Task: estimate the DFT-PBEsol result for Ba2Cl3F [Pn-3m].
Answer: hole mass (harmonic mean over directions) 1.254 m_e and highest zone-centre vibration of the computed cell 209.0 cm⁻¹

Task: estimate the PET-OMAD-S (machine-learned potential) result for cubic ordered Zn₀.₇₅Cd₀.₂₅Se [No. 215].
Answer: shear modulus (Hill average) 24.81 GPa, Young's modulus (Hill average) 65.28 GPa, highest zone-centre vibration of the computed cell 209.6 cm⁻¹, energy of mixing from ZnSe and CdSe in the F-43m structure 11.31 meV/atom, Poisson's ratio (Hill average) 0.316 and longitudinal speed of sound in a polycrystal 4.106 km/s

Task: estimate the MACE-MPA-0 (machine-learned potential) result for WVN2 [P-6m2].
Answer: shear modulus (Hill average) 154.3 GPa, Young's modulus (Hill average) 401.5 GPa, elastic constant C11 578.3 GPa, elastic constant C12 274.6 GPa, elastic constant C13 184.8 GPa and elastic constant C33 586.6 GPa

Task: estimate the PET-OMat-S (machine-learned potential) result for BeAl2C2 [P-3m1] (remark: without LO-TO splitting).
Answer: highest zone-center phonon 688 cm-1

Task: estimate the DFT (LDA) result for half-Heusler RhTiSb [No. 216].
Answer: elastic constant C44 66.66 GPa, Poisson's ratio (Hill average) 0.335, longitudinal speed of sound in a polycrystal 5.478 km/s, transverse speed of sound in a polycrystal 2.726 km/s and elastic Debye temperature 346.2 K

Measurements on SiC (3C, F-43m) at ambient pressure find an electron mobility of 1000 cm²/(V s) (low field) and a hole mobility of 40 cm²/(V s) (300 K, maximum).
Task: estimate the PBEsol on HSE06 bands with spin–orbit coupling result for 3C-SiC (at 20 gigapascals).
Answer: electron mobility at 300 K (mean over directions) 2180 cm²/(V s) and hole mobility at 300 K (mean over directions) 142.1 cm²/(V s)

Experiment gives BAs (F-43m) a band gap of 1.82 eV (zincblende).
Task: estimate the HSEsol result for cubic BAs.
Answer: calculated band gap 1.79 eV

Experiment gives unstrained LaH2 (Fm-3m) a volume of 15.00 Å³/atom (diffraction).
Task: estimate the DFT-PBE result for fluorite-type LaH2 [Fm-3m] (+1% biaxial strain in the (001) plane).
Answer: volume 15.3 Å³/atom

Task: estimate the DFT-PBEsol result for tetragonal B₂AsSb [No. 115] (+3% (100) biaxial strain).
Answer: lattice constant c 5.172 Å, density 5.490 g/cm³, mean distance to the nearest neighbour 2.169 Å, shortest distance from Sb to its first shell of neighbours 2.250 Å, longest distance from Sb to its first shell of neighbours 2.281 Å and strain normal to the (100) plane -0.810 %

Task: estimate the GW (G0W0 from PBE) result for alpha-Mg₃Sb₂.
Answer: calculated smallest direct gap 1.675 eV

Experiment gives MgZnO2 (alloy, P63mc) a band gap of 4.5 eV (film).
Q: What does DFT (LDA) give for MgZnO2 [P-6m2] (-2% biaxial strain in the (0001) plane)?
A: The calculated band gap is 1.53 eV.

Task: estimate the DFT-PBE result for rock-salt SrS [No. 225] (biaxially strained by +1.5% in the (001) plane, cell otherwise fixed).
Answer: hole mass (harmonic mean over directions) 0.533 m_e

When NaF (Fm-3m) is measured, the highest zone-centre phonon is 250.5 cm⁻¹.
Q: What does DFT-PBEsol give for villiaumite (NaF) (remark: doubtful; without LO-TO splitting)?
A: The highest zone-center phonon is 243 cm-1.

Q: What does optB88-vdW give for tetragonal Mg₂BaSi₂ [No. 139]?
A: The density of states within about 0.2 eV of the Fermi level is 0.179 states/eV per atom.

Task: estimate the DFT-PBEsol result for rhombohedral ordered Sc₀.₅Ga₀.₅N [No. 166] (remark: without LO-TO splitting).
Answer: highest zone-center phonon 638 cm-1

Q: What does DFT-PBEsol give for layered LiCoO2 [R-3m] (-1% biaxial strain in the (10-10) plane)?
A: The energy relative to the unstrained cell is 1.723 meV/atom.

Measurements on GaCaGeH (P3m1) find a volume of 17.90 Å³/atom (diffraction).
Q: What does DFT (LDA) give for trigonal GaCaGeH [No. 156]?
A: The volume is 16.5 Å³/atom.

Experimentally, ScTlSe2 (R-3m) has a = 3.937, c = 23.194 Å (powder).
Task: estimate the DFT-r2SCAN result for ScTlSe2 [R-3m].
Answer: lattice constant a 3.962 Å, lattice constant c 23.13 Å, density 6.451 g/cm³ and mean distance to the nearest neighbour 2.872 Å

When SnNiHf (F-43m) at ambient pressure is measured, the volume is 18.77 Å³/atom (diffraction).
Task: estimate the PW91 result for SnNiHf half-Heusler (at 8 gigapascals).
Answer: volume 18.0 Å³/atom

Task: estimate the DFT (LDA) result for YAg2Sn [Fm-3m].
Answer: lowest optical phonon at the zone centre (negative if imaginary) 96.97 cm⁻¹

Task: estimate the DFT-PBEsol result for GaSb (-2.4% (001) biaxial strain).
Answer: volume 27.7 Å³/atom

Experimentally, Ti2CAl (P63/mmc) has a density of 4.1 g/cm³ (211 MAX phase) and a = 3.058, c = 13.649 Å (polycrystal).
Task: estimate the DFT-PBEsol result for Ti₂CAl MAX phase.
Answer: density 4.104 g/cm³, mean distance to the nearest neighbour 2.285 Å, lattice constant a 3.038 Å, lattice constant c 13.64 Å and mean distance from the Al site to its 6 nearest neighbours 2.872 Å

In the lab, LaB6 (Pm-3m) shows a volume of 10.26 Å³/atom (diffraction).
Q: What does PET-OMat-S (machine-learned potential) give for cubic LaB₆ [No. 221]?
A: The volume is 10.2 Å³/atom.

Task: estimate the DFT-PBE result for cubic Cu₃Ni [No. 221] (using the PtCu₃ cell parameters).
Answer: magnetic moment 0.00 μB/atom

Q: What does GLLB-SC give for HgMgS2 [R3m]?
A: The calculated band gap is 1.84 eV.

Measurements on RuO2 (P42/mnm) find a volume of 10.45 Å³/atom (diffraction).
Task: estimate the MACE-MPA-0 (machine-learned potential) result for tetragonal RuO₂ [No. 136].
Answer: volume 11.0 Å³/atom

Q: What does DFT-PBE give for La2C [R-3m]?
A: The density of states within about 0.2 eV of the Fermi level is 0.743 states/eV per atom and the mean Fermi velocity is 3.790 10⁵ m/s.

Q: What does DFT-PBEsol give for tetragonal PtS (-2% (001) biaxial strain)?
A: The bulk modulus is 160 GPa.

In the lab, WMgBa2O6 (Fm-3m) at ambient pressure shows a volume of 13.32 Å³/atom (diffraction).
Q: What does BLYP give for double perovskite WMgBa₂O₆ [No. 225] (at 10 gigapascals)?
A: The volume is 13.2 Å³/atom.

Task: estimate the DFT (LDA) result for A15 IrV₃ [No. 223].
Answer: density of states within about 0.2 eV of the Fermi level 0.724 states/eV per atom

Task: estimate the DFT-PBEsol result for hexagonal ScAgO₂ [No. 194].
Answer: hole mass (harmonic mean over directions) 1.485 m_e

In experiments on AlP (F-43m), the smallest direct gap is 3.55 eV (300 K).
Task: estimate the DFT-PBE result for zinc-blende AlP.
Answer: calculated smallest direct gap 3.062 eV